| Compound | Space group | Method | Atomic volume [Å^3/atom] | experiment |
|---|---|---|---|---|
| AgPd2PtS4 | P42/m, no. 84 | r2SCAN | 18 | - |
| bismuth monotelluride (BiTe) | P-3m1, no. 164 | r2SCAN+rVV10 | 35 | volume 33.94 Å³/atom (diffraction) |